Computed values

Calculations on trigonal HfNbMo2N4 [P-3m1] with DFT (r2SCAN) yield an a of 2.970 Å, a c-axis lattice parameter of 22.11 Å, a crystal density of 10.21 g cm⁻³ and a mean nearest-neighbour (NN) spacing of 2.173 Å.
With DFT (r2SCAN), we obtain for rhombohedral HgCd6S3Se4 [R3m] a crystal density of 6.939 g cm⁻³, a mean nearest-neighbour (NN) spacing of 2.786 Å, an a of 3.961 Å, a c-axis lattice parameter of 68.03 Å and an average Hg-site bond length (6 nearest neighbors) of 2.828 Å.
Calculations on AlGaN2 [P3m1] (P3m1 order with 50% unlike pairs) with PET-MAD-S 1.6+D3(BJ) (machine-learned potential) yield an energy difference ΔE with respect to the P3m1 arrangement having 25% dissimilar-atom pairs of -0.339 meV/atom.
With LAK, we obtain for cubic Ba2AlNbO6 [Fm-3m] (-1% equibiaxial strain in (111)) (remark: doubtful: the result may have an error that comes from the set-up or the analysis) a hole conductivity effective mass (directional harmonic mean) of 1.287 mₑ.
With r2SCAN+D3(BJ), we obtain for Zr3S3Se2Te [Cm] (-4.5% biaxial strain in the (001) plane) a theoretical band-gap energy of 0.00 eV.
With hybrid DFT (HSE06), we obtain for tetragonal Cs2TeCl4Br2 [I4/mmm] a theoretical min. direct gap of 3.389 eV.
With DFT (PBEsol), we obtain for Ag4Ga4S6TeSe [P1] a cell volume per atom of 22.3 A^3/atom.
With DFT (PBEsol), we obtain for orthorhombic WMoCo [Imm2] a heat of formation of 0.27 eV per atom.
Calculations on α-Ga2O3 (-2.4% equibiaxial strain in (10-10)) with MACE-MPA-0 (machine-learned potential) yield a cell volume per atom of 9.7 A^3/atom. Experiment gives unstrained Ga2O3 (C2/m) a volume of 10.44 Å³/atom (273 K, diffraction).
Calculations on La2S2Te [I4/mmm] with PET-OMAD-S (machine-learned potential) yield a heat of formation of -1.66 eV per atom.
Calculations on BaSrNi6 [R-3m] (at 6 GPa) with PET-OMat-S (machine-learned potential) yield a cell volume per atom of 17.5 A^3/atom.
Calculations on VReSe2Te2 [P-6m2] with DFT-LDA (remark: doubtful: it includes the strain energy of another functional's geometry) yield a heat of formation of -0.17 eV per atom.
With DFT (r2SCAN), we obtain for BaZn2Bi2 [I4/mmm] (+1.5% uniaxial strain along [110]) an a of 5.076 Å, a c-axis lattice parameter of 11.02 Å, a crystal density of 8.030 g cm⁻³, a mean nearest-neighbour (NN) spacing of 2.910 Å, a minimum first-shell coordination distance d_min of Bi of 2.966 Å and a largest Bi–ligand distance in the first coordination shell of 2.966 Å.
With r2SCAN+D3(BJ), we obtain for monoclinic ordered Sc2S0.5Se0.5Te2 [Cm] (remark: doubtful) a conduction-band effective mass of 0.60 mₑ.
Calculations on trigonal MgAs2O6 [P-31m] with MACE-MPA-0 (machine-learned potential) yield a c44 of 49.35 GPa, a Hill-averaged Poisson ratio of 0.261, a longitudinal acoustic velocity (polycrystalline average) of 6.952 km s⁻¹, an isotropic aggregate VS of 3.957 km s⁻¹ and a Debye temperature from elastic constants of 597.5 K.
With DFT (r2SCAN), we obtain for orthorhombic ordered Zn0.6Hg0.4S0.8Te0.2 [Imm2] (+0.8% equibiaxial strain in (001)) an a of 4.062 Å, a lattice constant b of 4.101 Å, a c-axis lattice parameter of 28.55 Å, a crystal density of 5.959 g cm⁻³, a mean nearest-neighbour (NN) spacing of 2.435 Å and a minimum first-shell coordination distance d_min of Te of 2.599 Å.
Calculations on rhombohedral Cs3InF4 [R3m] with SevenNet-l3i5 (machine-learned potential) yield a cell volume per atom of 28.7 A^3/atom.
With r2SCAN+D3(BJ)-ATM, we obtain for monoclinic ordered AgCdIn0.5Ga0.5 [Pm] (+3.6% equibiaxial strain in (001)) a cell volume per atom of 20.4 A^3/atom.
Calculations on monoclinic CaMnF6 [C2/m] with DFT (r2SCAN) yield a heat of formation of -3.28 eV per atom.
With r2SCAN+D3(BJ), we obtain for rhombohedral ZnInBiTe [R3m] an electronic DOS in a window of about ±0.2 eV centered on the Fermi energy of 0.026 states/eV per atom.
Calculations on Zn2TiSe4 [I-42m] with DFT (PBEsol) yield a theoretical band-gap energy of 0.85 eV.
With DFT (r2SCAN), we obtain for CrRu3 [Pm-3m] a bulk modulus K of 319 GPa.
With r2SCAN+rVV10, we obtain for rhombohedral ordered Mg0.25Hg0.75S0.5Se0.5 [R-3m] (same cell size and shape as MgPb3S2Se2) a theoretical band-gap energy of 0.00 eV.
Calculations on I-Cu2WS4 [I-42m] with rev-vdW-DF2 yield a Hill shear modulus of 20.19 GPa, a modulus of elasticity (Hill average) of 49.39 GPa, a c11 of 114.8 GPa, a c12 of 12.82 GPa and a c13 of 11.50 GPa.
With PET-MAD-S 1.6 (machine-learned potential), we obtain for rhombohedral CdTl4P4Se [R3m] a c44 of 16.79 GPa, a Hill-averaged Poisson ratio of 0.325, a longitudinal acoustic velocity (polycrystalline average) of 3.458 km s⁻¹, an isotropic aggregate VS of 1.762 km s⁻¹ and a Debye temperature from elastic constants of 193.8 K.
With DFT-LDA, we obtain for PuRh3 [Pm-3m] (+3.6% biaxial strain in the (111) plane) a cell volume per atom of 15.4 A^3/atom. Experiment gives unstrained PuRh3 (Pm-3m) a volume of 16.11 Å³/atom (diffraction).
Calculations on MoRu3 [Pmm2] (-1% uniaxial strain along [010]) with DFT (r2SCAN) yield an electronic DOS in a window of about ±0.2 eV centered on the Fermi energy of 0.870 states/eV per atom, an avg. Fermi velocity vF of 4.699 10⁵ m/s, an elastic strain energy of 2.454 meV/atom and a σ_uniaxial (tensile > 0) of -5.362 GPa.
Calculations on trigonal Mn2Ga2Si [P-3m1] with DFT (PBEsol) yield an a of 3.998 Å, a c-axis lattice parameter of 4.981 Å, a crystal density of 6.682 g cm⁻³, a mean nearest-neighbour (NN) spacing of 2.407 Å, a minimum first-shell coordination distance d_min of Si of 2.375 Å and a largest Si–ligand distance in the first coordination shell of 2.375 Å.
With WC, we obtain for an ultrathin sheet of NbS2 (in-plane uniaxial ε = +1%, ⊥ shortest lattice translation) (remark: without LO-TO splitting) a maximum zone-center phonon frequency (no LO-TO splitting) of 399 cm-1.
Calculations on BaCaTaNbO6 [F-43m] (+2% uniaxial strain along [001]) with DFT (PBEsol) yield an electronic DOS in a window of about ±0.2 eV centered on the Fermi energy of 0.256 states/eV per atom, an elastic strain energy of 5.056 meV/atom and a σ_uniaxial (tensile > 0) of 6.112 GPa.
With HSEsol, we obtain for trigonal Au2In2Sb [P3m1] an electronic DOS in a window of about ±0.2 eV centered on the Fermi energy of 0.331 states/eV per atom.
With optB88-vdW, we obtain for tetragonal SrLaN [P4/nmm] a theoretical band-gap energy of 0.00 eV.